First-principles data

CaLaIrCu (Amm2) by r2SCAN → lowest zone-centre optic mode frequency (negative when imaginary) 80.22 cm^-1
F6 Sn1 Zn1 (R3̄), -1.5% isotropic strain within the (0001) plane by r2SCAN → lowest zone-centre optic mode frequency (negative when imaginary) 128.7 cm^-1, mean clamped-ion dielectric constant 2.278, n_avg (long-wavelength limit, mean over directions) 1.509, extraordinary minus ordinary refractive index 0.017
HgF2 (Pnma) by r2SCAN → lowest zone-centre optic mode frequency (negative when imaginary) 39.02 cm^-1
Co1 Pt7 (Fm3̄m) by PBEsol → lowest zone-centre optic mode frequency (negative when imaginary) 76.27 cm^-1
WCuPtNi (I-4m2) by PBEsol → lowest zone-centre optic mode frequency (negative when imaginary) 131.2 cm^-1, phonon contribution to the basal-plane electrical resistivity at 300 K 23.40 uOhm cm, phonon contribution to the c-axis resistivity at 300 K 101.2 uOhm cm, total EPC strength λ 0.360, electron MFP at 300 K 3.901 nm
ordered Zn₀.₅Hg₀.₅Se (Cm), -1% [001] uniaxial strain by Stillinger-Weber (force field) → lowest zone-centre optic mode frequency (negative when imaginary) 51.09 cm^-1
C1 N1 Nb4 (Cmmm), lattice parameters set to Hf₄CN values by HSE06 → lowest zone-centre optic mode frequency (negative when imaginary) -62.47 cm^-1
ordered Ti₀.₅Hf₀.₅SSe (P3̄m1), at 6 GPa by rVV10 → lowest zone-centre optic mode frequency (negative when imaginary) 42.99 cm^-1
ordered Ba₀.₇₅Sr₀.₂₅HfO₃ (Amm2), +2.4% isotropic strain within the (001) plane by r2SCAN → lowest zone-centre optic mode frequency (negative when imaginary) -53.60 cm^-1, mean clamped-ion dielectric constant 4.260, n_avg (long-wavelength limit, mean over directions) 2.064
MgMoN2 (P63/mmc), +1.6% uniaxial strain along [11-20] by r2SCAN → lowest zone-centre optic mode frequency (negative when imaginary) 121.6 cm^-1, directionally averaged lattice thermal conductivity κL at 300 K 49.59 W/(m·K), basal-plane (⊥ c) lattice thermal conductivity at T = 300 K 60.44 W/(m·K), κph ∥ c at 300 K 27.90 W/(m·K), isotopically pure lattice thermal conductivity κ_pure at 300 K, averaged over x, y and z 59.60 W/(m·K)
MgMn2P2 (P-3m1) by PET-OMat-S (machine-learned potential) → lowest zone-centre optic mode frequency (negative when imaginary) 149.9 cm^-1
Mo4 Se3 (R3̄m) by LDA → lowest zone-centre optic mode frequency (negative when imaginary) -32.07 cm^-1
Mg1 S3 Te3 Zn5 (P3m1) by PET-OMAD-S (machine-learned potential) → lowest zone-centre optic mode frequency (negative when imaginary) 27.09 cm^-1, directionally averaged lattice thermal conductivity κL at 300 K 5.744 W/(m·K), basal-plane (⊥ c) lattice thermal conductivity at T = 300 K 6.470 W/(m·K), κph ∥ c at 300 K 4.291 W/(m·K), isotopically pure lattice thermal conductivity κ_pure at 300 K, averaged over x, y and z 5.954 W/(m·K)
Al1 As1 Ga1 In2 N3 (Cm) by PET-MAD-S 1.6 (machine-learned potential) → lowest zone-centre optic mode frequency (negative when imaginary) 66.29 cm^-1
Ag2 Mg1 Se4 Sn1 (I4̄2m) by r2SCAN → lowest zone-centre optic mode frequency (negative when imaginary) 35.11 cm^-1
F8 Pb2 Sn1 (C2/m) by HSE06 → lowest zone-centre optic mode frequency (negative when imaginary) 57.20 cm^-1
Al3 As1 N2 (P3m1), lattice parameters set to Ga₃N₂As values by MACE-MPA-0 (machine-learned potential) → lowest zone-centre optic mode frequency (negative when imaginary) 53.87 cm^-1
tetragonal PtS, -1.6% isotropic strain within the (110) plane by HSE06 → lowest zone-centre optic mode frequency (negative when imaginary) 112.5 cm^-1
zinc-blende BN, -1% [001] uniaxial strain by r2SCAN+D3(BJ) → lowest zone-centre optic mode frequency (negative when imaginary) 1058 cm^-1, mean clamped-ion dielectric constant 4.441, n_avg (long-wavelength limit, mean over directions) 2.107, extraordinary minus ordinary refractive index -0.012 [experiment: unstrained BN (F-43m): electronic permittivity 4.46; unstrained BN (hexagonal layered (hBN), P63/mmc): size of the birefringence 0.9 (single crystal, at 250 nm, optically negative, imaging spectroscopic ellipsometry); unstrained BN (zincblende, F-43m): refractive index 2.117 (nominally at 540-590 nm)]
Au2 La1 Pd3 (P6/mmm) by PET-OMat-S (machine-learned potential) → lowest zone-centre optic mode frequency (negative when imaginary) -28.21 cm^-1
Al1 Na1 Se4 Si1 (I4̄) by HSE12 → lowest zone-centre optic mode frequency (negative when imaginary) 63.79 cm^-1
Mg1 Nb2 O5 (Cmcm), lattice parameters set to MgTi₂O₅ values by SevenNet-l3i5 (machine-learned potential) → lowest zone-centre optic mode frequency (negative when imaginary) -109.0 cm^-1
Al3 Ge2 Pd1 Zr3 (P6̄2m) by PBEsol → lowest zone-centre optic mode frequency (negative when imaginary) 84.60 cm^-1
Bi1 Br2 I4 Na2 Tl1 (P1) by PBEsol → lowest zone-centre optic mode frequency (negative when imaginary) 26.93 cm^-1, mean clamped-ion dielectric constant 4.921, n_avg (long-wavelength limit, mean over directions) 2.218